Computed values

DFT (r2SCAN) predicts that manganese monogermanide [P63/mmc, hexagonal] has a bulk elastic modulus of 94 GPa. Experimentally, MnGe (cubic B20, P213) has a bulk modulus of 106 GPa (powder, neutron diffraction under pressure). DFT (r2SCAN) predicts that CuMoO3 [P-1] has a calculated density of 5.99 g/cm^3, an energy relative to competing phases of 90 meV/atom and a cohesive energy of 5.18 eV/atom. r2SCAN+U predicts that a (10-14) slab of rhombohedral perovskite LaCuO3 has an IP of 6.02 eV. r2SCAN+rVV10 gives Sr2SnC3 [Pmmm, orthorhombic] a ΔHf of -0.10 eV/atom.